When unstrained Te (P3221) is measured, the highest zone-centre phonon is 141 cm⁻¹ (Raman at room temperature). DFT (r2SCAN) predicts that t-Te (+2% equibiaxial strain in (0001), other strain components zero) (remark: without LO-TO splitting) has a highest Γ-point phonon frequency of 145 cm⁻¹.
SevenNet-0 (machine-learned potential) predicts that GaBSF4 (F-43m, No. 216) has a V/N of 13 A^3/atom.
rev-vdW-DF2 gives Pb3Mg2S4Se (Imm2, No. 44) (remark: doubtful: it includes the strain energy of another functional's geometry) an E_form of -0.9 eV/atom.
As measured, MnTe (P63/mmc) at ambient pressure has a volume of 24.89 Å³/atom (diffraction). DFT-PBEsol gives MnTe (P6_3/mmc, No. 194) (pressurized to 2 GPa) a V/N of 20 A^3/atom.